## SnCd3Se2Te2 [P4mm], +0.8% uniaxial strain parallel to [110]
rev-vdW-DF2 results
cell parameter a: 4.238 Å
cell parameter along the c axis: 11.91 Å
calculated density: 6.749 g cm⁻³
average distance from each atom to its closest neighbor: 2.883 Å
shortest Se–neighbor distance in the first coordination shell: 2.824 Å
maximum first-shell Se–neighbour separation r_max: 3.012 Å

## Fe3GaO6 [R3]
PBEsol results
remark: doubtful
CBM effective mass: 2.91 m₀

## tetragonal indium(II) telluride
r2SCAN results
calculated electronic band gap: 0.19 eV
lab value: band gap = 0.22 eV (polycrystal, optical absorption)

## orthorhombic tridymite (silicon(IV) oxide) [C2221], +1.5% (001) biaxial strain, out-of-plane dimension fixed
PBEsol results
calculated minimum direct band gap: 5.560 eV
lab value: unstrained SiO2 (P42/mnm): optical gap = 8.75 eV (single crystal, 290 K, optical absorption threshold)